Calculated properties

formula  space group  system  functional  formation energy [eV per atom]  measured
Mn2NaAsS  P4mm, no. 99  -  r²SCAN  -0.85  -
Mn4YB4  P42/nmc, no. 137  -  r²SCAN  -0.31  -
PbAu2Sc2  P4/mbm, no. 127  -  r²SCAN  -0.73  -
VCsBr3  P63/mmc, no. 194  -  r2SCAN+rVV10  -1.67  -
B-type Eu2O3  -  -  r²SCAN  -3.11  formation enthalpy = -1651.4 kJ/mol, or -3.4231 eV/atom (monoclinic, 298 K)
Ta6CoGe2  I4/mcm  -  GGA-PBE  -0.35  -
Ti2MnO4  Cmcm, no. 63  -  r2SCAN+U  -2.83  -
Co4Y3  Cmcm, no. 63  -  GGA-PBE  -0.20  -
tetragonal Pb2CsBr5  -  -  r2SCAN+rVV10  -1.34  -
1T-PdSe2  -  -  r²SCAN  -0.31  -
ZnBaSbH  P4/nmm, no. 129  no spin  GGA-PBE  -0.56  -
TbPdCu4  F-43m  -  GGA-PBE  -0.36  -
AgCuS  Cmcm  -  r2SCANh  -0.22  -
β-PbF2  -  -  GGA-PBE  -2.37  formation enthalpy = -676.13 kJ/mol (beta)
MnLiO2  P1, no. 1  -  r²SCAN  -2.16  MnLiO2 (Pmmn): formation enthalpy = -839.4 kJ/mol (powder, 300 K)
BeCr2TiO6  R3  -  r2SCAN+U  -2.70  -
CsClO4  Cmcm  -  r²SCAN  -0.75  CsClO4 (orthorhombic, Pnma): formation enthalpy = -103.86 kcal/mol (298 K)
Zr4GaSe8  F-43m, no. 216  -  GGA-PBE  -1.21  -
chalcopyrite SnZnN2  -  -  r²SCAN  -0.08  -
Sr2NH  R-3m, no. 166  -  r²SCAN  -0.77  -
GdKCs2Cl6  P21/c, no. 14  -  GGA-PBE  -2.22  -
Ta4AlC3  P63/mmc  -  r2SCAN+rVV10  -0.68  -
V2FePt3  P2/c  -  r²SCAN  -0.56  -
PdK2TeO5  P21/m, no. 11  -  r²SCAN  -1.35  -